Calculated properties

Crystal; Space group; Method; Cell parameter a [Å]; Lattice parameter b [Å]; c-axis lattice parameter [Å]; experiment
NbCsB2O6; Pmn2_1; vdW-DF3-opt2; 7.580; 3.970; 9.705; a = 7.527, b = 3.988, c = 9.717 Å (diffraction, on the paper's own axes)